Simulation summary

Crystal & Space group & observed & Method & Volume [Å³ per atom] \\
\hline
hexagonal Pt2In & P6_3/mmc & - & r²SCAN & 16.9 \\
hcp Cu & - & Cu (Fm-3m): volume 11.79 Å³/atom (293 K, diffraction) & ADP (force field) & 11.8 \\
monoclinic BaSnCuSe3 & P2_1/m & - & r²SCAN & 27.2 \\
orthorhombic RhSn2 & Pnma & RhSn2 (I4/mcm): volume 19.25 Å³/atom (diffraction) & r²SCAN & 20.2 \\